Simulation summary

Th6Pr4H6Se15 (P-6)
functional: DFT-HSE06
remark: 4f levels left out
computed minimum direct band gap: 1.71 eV

BN (boron nitride) (P-6m2)
functional: DFT-HSE06
computed minimum direct band gap: 5.00 eV
experimental value: BN (hexagonal (layered), P63/mmc): smallest direct gap 6.42 eV (film, 300 K, photocurrent excitation spectroscopy)